{"formula": "Ti2SSeTe2", "sg": "P3m1, trigonal", "xc": "rVV10", "remark": "doubtful: the cell is unstable against strain in DFT", "C11 [GPa]": 15.53, "C12 [GPa]": 89.76, "C13 [GPa]": 18.70, "C33 [GPa]": 43.55, "C44 [GPa]": 4.29}
{"formula": "hcp Au", "sg": "P63/mmc", "xc": "vdW-DF-C09", "remark": "without LO-TO splitting", "highest optical phonon frequency at Γ [cm^-1]": 165}
{"formula": "AgPt5Si", "sg": "P4/mmm, tetragonal", "xc": "r2SCAN meta-GGA", "intrinsic resistivity at 300 K [μΩ cm]": 13.4}
{"formula": "BaTe", "sg": "Pm-3m", "xc": "HSE06 hybrid DFT", "volume per atom [A^3/atom]": 37.7, "measured": "BaTe (Fm-3m): volume 42.62 Å³/atom (diffraction)"}
{"formula": "TiTe3", "sg": "P21/m", "xc": "HSE06+D3(BJ)", "density of electronic states g(E) within roughly 0.4 eV on either side of the Fermi level [states/eV per atom]": 0.258}
{"formula": "SnSi3Ge6", "sg": "Cm, monoclinic", "xc": "CAM-B3LYP", "calculated smallest direct gap [eV]": 3.544}
{"formula": "CdMgTeS", "sg": "Cm, monoclinic", "xc": "HSE06 hybrid DFT", "ΔH_mix relative to MgCdS2 (Cm) and MgCdTe2 (Cm) [meV atom⁻¹]": 13.84}
{"formula": "GaSc2YN4", "sg": "Cmmm, orthorhombic", "case": "biaxial ε_∥ = -2.4%, (001) plane", "xc": "DFT (PBEsol)", "calculated energy gap [eV]": 0.23}
{"formula": "ScRhPt2", "sg": "P4/mmm", "case": "on the lattice of ScRhAu2", "xc": "TM", "calculated energy gap [eV]": 0.00}
{"formula": "Al2GaIn3As6", "sg": "Pmm2, orthorhombic", "xc": "PET-OMAD-S (machine-learned potential)", "remark": "without LO-TO splitting", "highest optical phonon frequency at Γ [cm^-1]": 337}
{"formula": "FeCrV2", "sg": "Fm-3m, cubic", "xc": "SevenNet-0 (machine-learned potential)", "remark": "without LO-TO splitting", "highest optical phonon frequency at Γ [cm^-1]": 184}
{"formula": "stannite ZnCu2GeSe4", "sg": "I-42m, tetragonal", "xc": "HSE03", "volume per atom [A^3/atom]": 22.2, "measured": "volume 21.73 Å³/atom (diffraction)"}
{"formula": "Zn2Hg2Se3S", "sg": "C2, monoclinic", "xc": "MS-B86bl", "remark": "doubtful: it includes the strain energy of another functional's geometry", "formation energy [eV/atom]": -0.39}
{"formula": "SnLi2GeSe3S", "sg": "Cm, monoclinic", "case": "(100) in-plane biaxial strain of +1.6%, no out-of-plane cell relaxation", "xc": "BEEF-vdW", "total energy per atom referenced to zero strain [meV atom⁻¹]": 3.076, "average in-plane normal stress (+ tensile, − compressive) [GPa]": 1.199}
{"formula": "TiPtAg", "sg": "P4/nmm", "xc": "DFT (PBEsol)", "K_0 [GPa]": 166}
{"formula": "ZrNbC", "sg": "R3m", "xc": "DFT (PBEsol)", "K_0 [GPa]": 171}